Calculated properties

W2MoCo3 in Pmm2, (110) surface, 6.4 Å film / PBEsol / surface energy σ: 2.86 J/m²
K5H3F2 in C2/m, (110) facet, 14.6 Å film / PBEsol+D3 / surface energy σ: 0.59 J/m²
Cu2HgSiS2Se2 in Fmm2, (110) surface, 11.1 Å film / PBEsol / surface energy σ: 0.54 J/m²
Ca3ZnAl3Ge2 in P-62m, (10-10) facet, 6.0 Å film / r2SCAN / surface energy σ: 1.07 J/m²
Mn5Ir in P-62m, (10-10) surface, 11.3 Å film / PBEsol / surface energy σ: 3.58 J/m²
Z-phase TaCrN in P4/nmm, (100) facet, 12.0 Å film / r2SCAN / surface energy σ: 3.55 J/m²
CuIrS2 in C2/m, (100) facet, 17.5 Å film / PET-OMAD-S (machine-learned potential) / surface energy σ: 0.95 J/m²
LaYAgCu in F-43m, (110) surface, 10.2 Å film / PET-OMAD-S (machine-learned potential) / surface energy σ: 0.79 J/m²
CaPtGe in P213, (001) facet, 12.9 Å film / PBEsol / surface energy σ: 1.17 J/m²
TiAl12 in Im-3, (001) facet, 3.8 Å film / PET-OMat-S (machine-learned potential) / surface energy σ: 1.09 J/m²
Au6Cu5In in P2/m, (001) facet, 6.6 Å film / HSE06 (remark: doubtful: it includes the strain energy of another functional's geometry) / surface energy σ: 1.12 J/m²
CsGeSbBr6 in P312, (11-20) facet, 7.2 Å film / r2SCAN / surface energy σ: 0.04 J/m²
Ba2Ag3In6 in P-62m, (10-10) facet, 22.3 Å film / WC (remark: doubtful: it includes the strain energy of another functional's geometry) / surface energy σ: 0.72 J/m²
Pd2Cu in I4/mmm, (001) surface, 11.0 Å film / r2SCAN+SOC (remark: doubtful: it includes the strain energy of another functional's geometry) / surface energy σ: 1.69 J/m²
ordered Cd0.2Zn0.8Se0.8Te0.2 in R3m, (11-20) facet, 4.1 Å film / PBEsol / surface energy σ: 0.25 J/m²
YNiAl2 in Cmmm, (100) facet, 4.2 Å film / MACE-MPA-0 (machine-learned potential) / surface energy σ: 1.29 J/m²
α-Fe, (110) facet, 9.9 Å film / PBEsol / surface energy σ: 2.91 J/m² [measured: Fe (Im-3m): mean surface energy 2.475 J/m² (extrapolated to 0 K, from the liquid's surface tension)]
YB4 in P4/mbm, (101) facet, 6.9 Å film / SevenNet-l3i5 (machine-learned potential) / surface energy σ: 1.98 J/m²
Ti4TaRu3Cu2 in R3m, (11-20) facet, 4.3 Å film / PET-OMAD-S (machine-learned potential) / surface energy σ: 1.90 J/m²
Hf3BSe3 in P21/m, (010) facet, 5.3 Å film / HSE06 (remark: doubtful: it includes the strain energy of another functional's geometry) / surface energy σ: 1.69 J/m²
D024 TiPt3 in P63/mmc, (0001) surface, 6.7 Å film / optB86b-vdW (remark: doubtful: it includes the strain energy of another functional's geometry) / surface energy σ: 2.20 J/m²
Ir3Ni in I4/mmm, (100) facet, 7.5 Å film / LDA (remark: doubtful: it includes the strain energy of another functional's geometry) / surface energy σ: 3.66 J/m²
CoAl6Ge2 in P-62m, (10-10) facet, 17.2 Å film / PBEsol / surface energy σ: 0.91 J/m²
Ni3Sn in P63/mmc, (10-10) facet, 9.1 Å film / WC (remark: doubtful: it includes the strain energy of another functional's geometry) / surface energy σ: 1.72 J/m²
Y2CuAl3 in Cm, (010) facet, 11.1 Å film / LDA (remark: doubtful: it includes the strain energy of another functional's geometry) / surface energy σ: 1.52 J/m²
ScAg8Zn2 in C2/m, (110) surface, 7.9 Å film / optPBE-vdW (remark: doubtful: it includes the strain energy of another functional's geometry) / surface energy σ: 1.12 J/m²
HfMnAu4 in P4/mmm, (101) facet, 9.6 Å film / PBEsol / surface energy σ: 1.85 J/m²
ordered HgSe0.5Te0.5 in Pmn21, (100) facet, 4.5 Å film / r2SCAN / surface energy σ: 0.12 J/m²
YRh2As2 in P4/nmm, (100) facet, 6.2 Å film / r2SCAN / surface energy σ: 1.11 J/m²
GdSi in Pnma, (010) facet, 3.8 Å film / SevenNet-l3i5 (machine-learned potential) / surface energy σ: 1.09 J/m²
Zn6S5Se in P31m, (10-10) surface, 5.7 Å film / PBEsol / surface energy σ: 0.50 J/m²
YbFe2 in P63/mmc, (10-10) facet, 4.3 Å film / optPBE-vdW (remark: doubtful: it includes the strain energy of another functional's geometry) / surface energy σ: 0.94 J/m²